Calculated properties

CuRhO2 (R-3m) was studied in DFT-LDA, where its heat of formation equals -0.85 eV/atom.

NaMgAlF6 (Imma, orthorhombic) was studied in DFT (r2SCAN), where its ε(0) equals 5.3.

KAgMg2F6 (P4/mmm, tetragonal) was studied in r2SCAN with independent particles and HSE06's gap, at long wavelengths, where its IPA birefringence Δn(0) in the static limit equals 0.002 and its static refractive index in the independent-particle approximation equals 1.48.

Within DFT (r2SCAN), MoTcRh2 (P4/mmm, tetragonal) is found to have a heat of formation of -0.17 eV/atom.

Ni5SiB2 (I4/mcm) was studied in DFT (r2SCAN), where its volume equals 9.3 A^3/atom.

Within r2SCAN+rVV10, Na8PdBi7Sb2 (Pmma, orthorhombic) (wavelength: 633, thickness: 10) is found to have an a* value of -2, a colour coordinate b* of 0.00, a chroma in the L*a*b* color space of 2, a solar absorptivity of a planar surface of 34 %, a visible light transmittance of a film 10 nm thick of 50 % and a hyperbolic window width ΔE of 1.53 eV.

CeCu2P2 (P-3m1, trigonal) was studied in mBJ, where its computed offset of the smallest direct gap above Eg from the modified Becke–Johnson (mBJ) potential equals 0.12 eV.

Within r2SCAN+rVV10, RbSnCl3 (Pna2_1, orthorhombic) is found to have a magnetic moment per atom of 0.00 μB/atom.

As measured, YMg2 (P63/mmc) has a formation enthalpy of -36.01 kJ/mol (calorimetry). YMg2 (I4/mmm, tetragonal) was studied in DFT (PBEsol), where its heat of formation equals -0.06 eV/atom.

Within DFT (r2SCAN), Ca3Pt (Cmcm, orthorhombic) is found to have an average 700–1350 nm optical absorption per particle volume for a small spherical nanoparticle in water of 6.6 μm² per μm³ and an average 400–700 nm optical absorption per particle volume for a small spherical nanoparticle in water of 47.4 μm² per μm³.

Within hybrid DFT (HSE06), KLa2CuS4 (Cmcm) is found to have a computed band gap of 2.05 eV.

Pt2Te3 (R-3m, rhombohedral) was studied in rev-vdW-DF2, where its heat of formation equals -0.37 eV/atom.